Calculated properties

[GW (G₀W₀@r²SCAN)] Hg2SnS4 (space group I-4, tetragonal): calculated electronic band gap = 1.79 eV
[HSE] CuIn5Se8 (space group F-43m, cubic): calculated electronic band gap = 0.25 eV [experimental value: CuIn5Se8 (phase not stated): band gap 1.15 eV]
[DD-r²SCANH with spin-orbit coupling] Tl3NbO4 (space group P-3, trigonal): calculated electronic band gap = 4.19 eV
[HSE] Cs2SrBr4 (space group I4/mmm, tetragonal): calculated electronic band gap = 5.41 eV
[r²SCAN] Mg6NiZn2 (space group P-62m, hexagonal), without spin polarization: calculated electronic band gap = 0.00 eV
[r²SCAN+rVV10] Sr2NbO3N (space group Cc, monoclinic): calculated electronic band gap = 2.13 eV
[r²SCAN] TcFeOsGe (space group F-43m, cubic): calculated electronic band gap = 0.00 eV
[HSE] RbIF2 (space group Pnnm): calculated electronic band gap = 4.03 eV
[r²SCAN] RbNa3Mg4F12 (space group Pmn21, orthorhombic): calculated electronic band gap = 7.68 eV
[r²SCAN] CsKO2 (space group P63/mmc, hexagonal): calculated electronic band gap = 1.96 eV
[HSE] Ca2ScAsS2 (space group I4/mmm, tetragonal): calculated electronic band gap = 0.51 eV
[DD-r²SCANH with spin-orbit coupling] SrBeF4 (space group Pnma, orthorhombic): calculated electronic band gap = 13.59 eV
[HSE06+D3] alpha-CdP2: calculated electronic band gap = 2.11 eV [experimental value: CdP2 (P43212): band gap 2.02 eV (single crystal, 293 K)]
[HSE] InSeCl (space group P3m1): calculated electronic band gap = 2.75 eV
[DD-RSH-CAM with spin-orbit coupling] RbCl3 (space group R-3m, rhombohedral): calculated electronic band gap = 5.46 eV
[HSE] LiLaGeS4 (space group Ama2, orthorhombic): calculated electronic band gap = 3.10 eV
[HSE] LiMoS2 (space group P-1, triclinic): calculated electronic band gap = 1.63 eV
[r²SCAN+rVV10] Nb2Pd (space group Fmmm, orthorhombic): calculated electronic band gap = 0.00 eV
[PBE0] In2AsP3O12 (space group P63, hexagonal): calculated electronic band gap = 6.13 eV
[r²SCANh] LaGaH6 (space group R-3, rhombohedral): calculated electronic band gap = 2.52 eV
[GGA-PBEsol] BiGaO3 (space group Cm, monoclinic): calculated electronic band gap = 2.06 eV
[an optimally tuned hybrid with spin-orbit coupling] Na2LiGa3Te6 (space group I-42d, tetragonal): calculated electronic band gap = 2.76 eV
[DD-r²SCANH with spin-orbit coupling] Th2PON (space group Amm2, orthorhombic): calculated electronic band gap = 1.78 eV
[HSE06 with spin-orbit coupling] defect chalcopyrite HgGa2Se4 (space group I-4): calculated electronic band gap = 1.75 eV [experimental value: band gap 1.95 eV (defect chalcopyrite, 298 K)]
[DD-r²SCANH with spin-orbit coupling] LiIn4F5 (space group I4/m, tetragonal): calculated electronic band gap = 1.59 eV
[r²SCAN+D4] RhTeCl (space group C2/m, monoclinic): calculated electronic band gap = 0.93 eV [experimental value: band gap 0.7 eV (295 K, transmission EELS excitation onset)]
[HSE] Ag2(NO3)Cl (space group Pnma, orthorhombic): calculated electronic band gap = 3.25 eV
[DD-r²SCANH with spin-orbit coupling] CaMgTe2 (space group R-3m, rhombohedral): calculated electronic band gap = 2.67 eV
[HSE] PtSc6Br10 (space group P-1, triclinic): calculated electronic band gap = 1.28 eV
[r²SCAN] LaCo2Ge2 (space group I4/mmm, tetragonal): calculated electronic band gap = 0.00 eV
[HSE] TlSeCN (space group Pbcm): calculated electronic band gap = 2.45 eV
[r²SCAN+rVV10] CsSrAs (space group P-62m, hexagonal): calculated electronic band gap = 0.59 eV